{"compound": "Zn5S2Se2Te", "space_group": "R3m", "method": "DFT-PBEsol", "lattice constant a [Å]": 3.969, "lattice constant c [Å]": 48.76, "density [g/cm³]": 5.066, "mean distance to the nearest neighbour [Å]": 2.395, "shortest distance from Se to its first shell of neighbours [Å]": 2.419, "longest distance from Se to its first shell of neighbours [Å]": 2.445}
{"compound": "tetragonal GeO2", "method": "DFT-PBE", "lattice constant a [Å]": 4.467, "lattice constant c [Å]": 2.894, "density [g/cm³]": 6.017, "mean distance to the nearest neighbour [Å]": 1.892, "shortest distance from Ge to its first shell of neighbours [Å]": 1.892, "longest distance from Ge to its first shell of neighbours [Å]": 1.940, "lab value": "a = 4.4, c = 2.9 Å (tetragonal), density 6.24 g/cm³ (tetragonal)"}
{"compound": "WN2", "space_group": "P6_3/mmc", "system": "-2.4% uniaxial strain along [0001]", "method": "DFT-PBE", "lattice constant a [Å]": 2.954, "lattice constant c [Å]": 7.608, "density [g/cm³]": 12.23, "mean distance to the nearest neighbour [Å]": 1.622, "shortest distance from W to its first shell of neighbours [Å]": 2.090, "longest distance from W to its first shell of neighbours [Å]": 2.090, "lab value": "unstrained WN2 (phase not stated): density 7.7 g/cm³ (298 K)"}
{"compound": "BVSe4", "space_group": "Cmmm", "system": "at 15 GPa", "method": "DFT-PBEsol", "lattice constant a [Å]": 7.513, "lattice constant b [Å]": 8.098, "lattice constant c [Å]": 3.135, "density [g/cm³]": 6.576, "mean distance to the nearest neighbour [Å]": 2.210, "mean distance from the Se site to its 3 nearest neighbours [Å]": 2.262}
{"compound": "GdNiSi", "space_group": "P21/c", "method": "PBE+U", "lattice constant a [Å]": 10.37, "lattice constant b [Å]": 5.636, "lattice constant c [Å]": 7.427, "β of the conventional cell [°]": 92.20}
{"compound": "Sn2GeTe3", "space_group": "P-3m1", "method": "DFT-PBE", "lattice constant a [Å]": 4.429, "lattice constant c [Å]": 10.87, "density [g/cm³]": 6.229, "mean distance to the nearest neighbour [Å]": 3.111}
{"compound": "MoTeO6", "space_group": "Pmn2_1", "method": "rev-vdW-DF2", "lattice constant a [Å]": 3.779, "lattice constant b [Å]": 13.55, "lattice constant c [Å]": 3.809, "density [g/cm³]": 5.440, "mean distance to the nearest neighbour [Å]": 1.844, "shortest distance from Te to its first shell of neighbours [Å]": 1.831}
{"compound": "MgCdSSe", "space_group": "Pmm2", "method": "DFT-PBE", "lattice constant a [Å]": 4.211, "lattice constant b [Å]": 4.228, "lattice constant c [Å]": 5.917, "density [g/cm³]": 3.905, "mean distance to the nearest neighbour [Å]": 2.534}
{"compound": "Er2PrMn12", "space_group": "Immm", "method": "DFT-PBE", "lattice constant a [Å]": 3.956, "lattice constant b [Å]": 9.491, "lattice constant c [Å]": 11.85}
{"compound": "VSeTe", "system": "2D sheet", "method": "DFT-PBEsol", "lattice constant a [Å]": 3.404, "mean distance to the nearest neighbour [Å]": 2.540, "height between the outermost atoms [Å]": 3.325}
{"compound": "Rb3Mn2VO8", "space_group": "P-3m1", "method": "PBE+U", "lattice constant a [Å]": 5.732, "lattice constant c [Å]": 7.969}
{"compound": "SrAg2Hg", "space_group": "Cmcm", "method": "DFT-PBE", "lattice constant a [Å]": 4.872, "lattice constant b [Å]": 11.21, "lattice constant c [Å]": 7.434, "density [g/cm³]": 8.248, "mean distance to the nearest neighbour [Å]": 2.986, "shortest distance from Sr to its first shell of neighbours [Å]": 3.330}
{"compound": "ScTe2Bi3Se", "space_group": "R3m", "method": "PBE+D3(BJ)", "lattice constant a [Å]": 3.901, "lattice constant c [Å]": 46.28, "density [g/cm³]": 8.218, "mean distance to the nearest neighbour [Å]": 2.971}
{"compound": "HfRh3", "space_group": "Pm-3m", "system": "at 4 GPa", "method": "DFT-r2SCAN", "lattice constant a [Å]": 3.892, "density [g/cm³]": 13.72, "mean distance to the nearest neighbour [Å]": 2.752, "shortest distance from Hf to its first shell of neighbours [Å]": 2.752, "longest distance from Hf to its first shell of neighbours [Å]": 2.752, "change in volume [%]": -1.578, "lab value": "HfRh3 (Cu3Au type, Pm-3m) at ambient pressure: a = 3.916 Å"}
{"compound": "Ge2SSe", "space_group": "Pmn2_1", "system": "-1.5% biaxial strain in the (010) plane", "method": "rev-vdW-DF2", "lattice constant a [Å]": 3.728, "lattice constant b [Å]": 10.88, "lattice constant c [Å]": 4.289, "density [g/cm³]": 4.894, "mean distance to the nearest neighbour [Å]": 2.508, "shortest distance from S to its first shell of neighbours [Å]": 2.447}
{"compound": "AlN", "system": "+2% uniaxial strain along [0001]", "method": "DFT-PBEsol", "lattice constant a [Å]": 3.103, "lattice constant c [Å]": 5.088, "density [g/cm³]": 3.208, "mean distance to the nearest neighbour [Å]": 1.897, "shortest distance from N to its first shell of neighbours [Å]": 1.897, "longest distance from N to its first shell of neighbours [Å]": 1.921, "lab value": "unstrained AlN (P63mc): density 3.3 g/cm³ (ceramic, AlN > 97%); unstrained AlN (wurtzite, P63mc): a = 3.11, c = 4.98 Å"}
{"compound": "NbMo2", "space_group": "P-3m1", "system": "+2.4% biaxial strain in the (0001) plane", "method": "DFT-r2SCAN", "lattice constant a [Å]": 4.611, "lattice constant c [Å]": 2.720, "density [g/cm³]": 9.443, "mean distance to the nearest neighbour [Å]": 2.720, "shortest distance from Mo to its first shell of neighbours [Å]": 2.720, "longest distance from Mo to its first shell of neighbours [Å]": 2.819}
{"compound": "Janus SnSSe", "system": "-1.6% biaxial strain in the (0001) plane", "method": "PBE+D3(BJ)", "lattice constant a [Å]": 3.694, "lattice constant c [Å]": 5.996, "density [g/cm³]": 5.385, "mean distance to the nearest neighbour [Å]": 2.626, "shortest distance from Se to its first shell of neighbours [Å]": 2.685, "longest distance from Se to its first shell of neighbours [Å]": 2.685}
{"compound": "BaSrNi4O8", "space_group": "Pmmn", "method": "PBE+U", "lattice constant a [Å]": 6.028, "lattice constant b [Å]": 11.85, "lattice constant c [Å]": 5.024}
{"compound": "NaInCl4", "space_group": "R-3m", "system": "at 1.5 GPa", "method": "DFT-PBEsol", "lattice constant a [Å]": 4.840, "lattice constant c [Å]": 20.12, "density [g/cm³]": 3.412, "mean distance to the nearest neighbour [Å]": 2.621, "shortest distance from In to its first shell of neighbours [Å]": 2.400, "longest distance from In to its first shell of neighbours [Å]": 2.400}
{"compound": "Zr2Ti2NbN5", "space_group": "Immm", "system": "-1.5% biaxial strain in the (100) plane", "method": "DFT-r2SCAN", "lattice constant a [Å]": 3.164, "lattice constant b [Å]": 4.375, "lattice constant c [Å]": 15.39, "density [g/cm³]": 6.876, "mean distance to the nearest neighbour [Å]": 2.177, "shortest distance from Zr to its first shell of neighbours [Å]": 2.188}
{"compound": "Hf2ZrTiO8", "space_group": "Pmm2", "method": "DFT-PBEsol", "lattice constant a [Å]": 3.525, "lattice constant b [Å]": 3.526, "lattice constant c [Å]": 10.31, "density [g/cm³]": 8.086, "mean distance to the nearest neighbour [Å]": 2.021}
{"compound": "Sr2TiHfO6", "space_group": "Amm2", "system": "+1% biaxial strain in the (001) plane", "method": "DFT-PBE", "lattice constant a [Å]": 8.081, "lattice constant b [Å]": 5.823, "lattice constant c [Å]": 5.777, "density [g/cm³]": 6.079, "mean distance to the nearest neighbour [Å]": 2.093, "shortest distance from Sr to its first shell of neighbours [Å]": 2.667}
{"compound": "Hf3ScTi4Si8", "space_group": "Pm", "system": "+2.4% biaxial strain in the (001) plane", "method": "DFT-PBEsol", "lattice constant a [Å]": 6.879, "lattice constant b [Å]": 3.757, "lattice constant c [Å]": 10.06, "density [g/cm³]": 6.364, "mean distance to the nearest neighbour [Å]": 2.536, "shortest distance from Hf to its first shell of neighbours [Å]": 2.659}
{"compound": "ReSSe", "space_group": "P-3m1", "system": "-2% biaxial strain in the (0001) plane", "method": "PBE+D3(BJ)", "lattice constant a [Å]": 3.093, "lattice constant c [Å]": 12.77, "density [g/cm³]": 9.333, "mean distance to the nearest neighbour [Å]": 2.436, "shortest distance from Se to its first shell of neighbours [Å]": 2.593, "longest distance from Se to its first shell of neighbours [Å]": 2.593}
{"compound": "ε-InSe", "space_group": "P-6m2", "system": "-1% biaxial strain in the (0001) plane", "method": "PBE+D3(BJ)", "lattice constant a [Å]": 3.984, "lattice constant c [Å]": 16.68, "density [g/cm³]": 5.614, "mean distance to the nearest neighbour [Å]": 2.646, "shortest distance from In to its first shell of neighbours [Å]": 2.646, "longest distance from In to its first shell of neighbours [Å]": 2.780, "lab value": "unstrained InSe (P-6m2): a = 4.005, c = 16.64 Å (X-ray diffraction); unstrained InSe (rhombohedral, R3m): density 5.59 g/cm³"}
{"compound": "Na2Fe5Bi", "space_group": "Cmcm", "method": "DFT-PBE", "lattice constant a [Å]": 4.217, "lattice constant b [Å]": 15.68, "lattice constant c [Å]": 8.570}
{"compound": "BaSrZr2O6", "space_group": "Pmm2", "method": "DFT-PBE", "lattice constant a [Å]": 4.197, "lattice constant b [Å]": 8.390, "lattice constant c [Å]": 4.215, "density [g/cm³]": 5.631, "mean distance to the nearest neighbour [Å]": 2.231, "shortest distance from Zr to another atom [Å]": 2.058}
{"compound": "Si6C5Ge", "space_group": "P3m1", "method": "rev-vdW-DF2", "lattice constant a [Å]": 3.060, "lattice constant c [Å]": 18.35, "density [g/cm³]": 3.361, "mean distance to the nearest neighbour [Å]": 1.934}
{"compound": "Li2AsCl", "space_group": "P-6m2", "method": "DFT-PBEsol", "lattice constant a [Å]": 3.799, "lattice constant c [Å]": 11.67, "density [g/cm³]": 2.828, "mean distance to the nearest neighbour [Å]": 2.524, "shortest distance from As to its first shell of neighbours [Å]": 2.282, "longest distance from As to its first shell of neighbours [Å]": 2.757}
{"compound": "HfNb2MoN4", "space_group": "P2/m", "system": "+3% biaxial strain in the (001) plane", "method": "DFT-PBEsol", "lattice constant a [Å]": 5.188, "lattice constant b [Å]": 3.013, "lattice constant c [Å]": 5.695, "density [g/cm³]": 9.630, "mean distance to the nearest neighbour [Å]": 2.234, "shortest distance from Nb to its first shell of neighbours [Å]": 2.234}
{"compound": "Al4HfZrC5", "space_group": "R3m", "system": "-1.5% biaxial strain in the (0001) plane", "method": "DFT-r2SCAN", "lattice constant a [Å]": 3.278, "lattice constant c [Å]": 41.14, "density [g/cm³]": 5.697, "mean distance to the nearest neighbour [Å]": 2.066, "shortest distance from Hf to its first shell of neighbours [Å]": 2.312, "longest distance from Hf to its first shell of neighbours [Å]": 2.342}